First-principles data

Crystal & Symmetry & Case & expt. & Theory & Volume per atom [Å3/atom] \\
\hline
CoNi$_{5}$ & P$\bar{6}$m2, #187 & - & - & DFT-HSE06 & 11.3 \\
MgO$_{6}$RuSi$_{2}$ & C2/m, #12 & - & - & MACE-MPA-0 (machine-learned potential) & 11.3 \\
Al$_{2}$CuMgPt$_{2}$Zr$_{3}$ & Amm2, #38 & - & - & HSEsol & 17.4 \\
Cd$_{3}$Mg$_{2}$Te$_{5}$ & I$\bar{4}$m2, #119 & - & - & r2SCAN+D3(BJ) & 34.0 \\
Al$_{3}$AsInN$_{3}$ & Pm, #6 & - & - & PET-OMAD-S (machine-learned potential) & 14.0 \\
Ba$_{3}$Lu$_{4}$O$_{9}$ & R$\bar{3}$, #148 & - & Ba3Lu4O9 (R3): volume 16.24 Å³/atom (diffraction) & r2SCAN+rVV10 & 16.0 \\
Br$_{4}$CaCl$_{2}$Li$_{2}$Mg & P1, #1 & [010] axis strained uniaxially by -2% & - & PET-MAD-S 1.6+D3(BJ) (machine-learned potential) & 23.9 \\
Be$_{2}$Cd$_{2}$STe$_{3}$ & P3m1, #156 & - & - & DFT-r2SCAN & 26.5 \\